Calculated properties

With DFT-HSE06, we obtain for RbPrSe2 (R-3m, no. 166) (+2.4% biaxial strain in the (10-10) plane, other dimensions held) a total magnetic moment per atom of 0.50 Bohr magnetons per atom.
With GFN1-xTB (tight binding), we obtain for In6NP4As (P3m1, no. 156) (remark: without LO-TO splitting) an ω_max(Γ) of 429 cm⁻¹.
With PET-OMat-S (machine-learned potential), we obtain for CoAu2In2 (P-3m1, no. 164) a lowest zone-centre optic mode frequency (negative when imaginary) of 38.70 cm⁻¹.
Calculations on CuSb (P21/m, no. 11) with DFT-PBEsol yield an average DOS within approximately ±0.2 eV of the Fermi level of 0.405 states/eV per atom and a mean Fermi speed of 9.680 10⁵ m/s.
With optPBE-vdW, we obtain for In2SnAs (P63/mmc, no. 194) a volume of 27.3 Å³ per atom.
Calculations on V2WSi6 (C222) with MACE-MPA-0 (machine-learned potential) yield an E_f of -0.44 eV/atom.
With DFT (LDA), we obtain for ZnCu3S4 (P-43m) a volume of 16.9 Å³ per atom.
With DFT (LDA), we obtain for HfFe5 (F-43m) (-2% biaxial strain in the (001) plane) an average DOS within approximately ±0.2 eV of the Fermi level of 1.234 states/eV per atom, a spin polarization P close to the Fermi level of -31.58 %, a max. atomic spin moment m_s of 2.647 μ_B, a spin-orbit-induced magnetic anisotropy energy (positive for an easy axis) of 0.013 meV atom⁻¹, a uniaxial magnetocrystalline anisotropy constant K_u (positive for easy axis) of 0.183 MJ/m³ and a m_L (most magnetic element) of 0.070 μ_B.
With PBEsol+DMFT, we obtain for TiPtSe2Te2 (P-3m1) a highest long-lived on-site d-electron moment in the paramagnetic (PM) phase of 0.128 μ_B, a largest instantaneous d-shell magnetic moment of 1.550 μ_B and a mass enhancement factor of 1.137.
With DFT-HSE06, we obtain for NaAu3HfTe4 (P-43m, no. 215) (+3.6% biaxial strain in the (001) plane) an electron band mass of 0.17 m_e.
With DFT-HSE06, we obtain for PbSnO3 (lead metastannate) (R-3c, no. 167) (at 6 GPa) a calculated direct band gap of 4.194 eV. In experiments on PbSnO3 (Fd-3m) at ambient pressure, the band gap is 2.8 eV (powder, UV-vis diffuse reflectance).
With DFT-PBEsol, we obtain for IrGe (P63/mmc, no. 194) a volume of 16.0 Å³ per atom. As measured, IrGe (Pnma) has a volume of 15.37 Å³/atom (diffraction).
With GAM, we obtain for Hf2Ti2NbN5 (R-3m) an average DOS within approximately ±0.2 eV of the Fermi level of 0.376 states/eV per atom.
Calculations on Au4Ga3Bi3 (P3m1, no. 156) (-1% biaxial strain in the (0001) plane) with DFT (LDA) yield a calculated E_g of 0.00 eV.
Calculations on FeCo4Pt6Zn (Pmm2) with vdW-DF2 (remark: doubtful: it includes the strain energy of another functional's geometry) yield an E_f of 0.01 eV/atom.
With DFT-PBEsol, we obtain for corundum-type Mg4Ta2O9 (+2% biaxial strain in the (11-20) plane) an ε_⊥ (normal to the (11-20) plane) of -1.440 %.